Compound & Symmetry & observed & Theory & Volume per atom [Å³/atom] \\
\hline
monoclinic Mn1 O3 Rh1 & C2 & - & r2SCAN+U & 10.5 \\
monoclinic NO₂ & P2₁/c & volume = 13.54 Å³/atom (228 K, diffraction) & r2SCAN+D4 & 12.7 \\